Computed values

formula & space group & system & functional & remark & result & lab value \\
\hline
Hf$_2$NbS$_5$Te & Cm & -1.5% [100] uniaxial strain, lateral dimensions fixed & r2SCAN+D3(BJ) & - & density of states within about 0.2 eV of the Fermi level 0.353 states/eV per atom; energy relative to the unstrained cell 2.370 meV/atom; uniaxial stress, positive in tension -2.123 GPa & - \\
YRuPO & P4/nmm & +1% (001) biaxial strain, out-of-plane dimension fixed & PBEsol+DMFT & - & largest lasting moment of a d shell in the paramagnet 0.077 μB; largest instantaneous moment of a d shell 1.444 μB; mass enhancement of the quasiparticles 1.085 & - \\
alamosite (PbSiO$_3$) & - & - & PBEsol & without LO-TO splitting & top optical phonon 1091 cm-1 & - \\
CaPb$_2$O$_5$ & P$\bar{1}$ & - & AM05 & - & calculated band gap 0.47 eV & - \\
Zr$_2$Ti$_4$GeAs$_2$ & Amm2 & +2% biaxial strain parallel to (001) & r²SCAN & - & longest distance from Ge to its first shell of neighbours 3.020 Å; strain normal to the (001) plane -1.598 % & - \\
Sn$_3$ZnS$_4$ & Pm$\bar{3}$m & - & PBEsol & - & bulk modulus 65 GPa & - \\
LaPt$_{12}$B$_6$ & R$\bar{3}$m & - & r²SCAN & - & energy of formation -0.37 eV/atom & - \\
CeSb$_5$ & C2/m & - & PET-OMat-S (machine-learned potential) & - & shear modulus (Hill average) 20.13 GPa; Young's modulus (Hill average) 53.28 GPa; highest zone-centre vibration of the computed cell 145.3 cm⁻¹; Poisson's ratio (Hill average) 0.323; longitudinal speed of sound in a polycrystal 3.222 km/s; transverse speed of sound in a polycrystal 1.646 km/s & - \\
InGa$_6$As$_7$ & R3m & -0.8% biaxial strain parallel to (0001) & GW (G0W0 from r2SCAN) & - & calculated band gap 1.16 eV & - \\
La4RhLi3 & Pmm2 & on the lattice of La4RhCu3 & PBEsol+DMFT & - & largest lasting moment of a d shell in the paramagnet 0.034 μB; largest instantaneous moment of a d shell 1.179 μB; mass enhancement of the quasiparticles 1.008 & - \\
InCrGaF$_6$ & C2 & - & AM05 & - & largest spin moment on one atom 3.713 μB & - \\
Ti$_6$RuRh & I4/mmm & in the unit cell of Zr$_6$RuRh & r2SCAN+SOC & - & density of states within about 0.2 eV of the Fermi level 1.471 states/eV per atom & - \\
Gd$_3$Ga$_5$O$_{12}$ & Ia$\bar{3}$d & - & PET-OMat-S (machine-learned potential) & - & volume 12.2 Å³/atom & volume = 11.87 Å³/atom (diffraction) \\
TaV$_7$ & I4/mmm & sheared by +3% between the [001] and [100] axes & HSE12s+SOC & - & calculated band gap 0.00 eV & - \\
Ba$_3$SiS & Imma & - & LDA & - & energy of formation -1.10 eV/atom & - \\
KHSeO$_3$ & P$\bar{1}$ & - & HSE06+BSE & - & binding energy of the lowest direct exciton 1.883 eV; energy of the lowest bright exciton 4.290 eV; refractive index at 589 nm with excitons 1.820 & - \\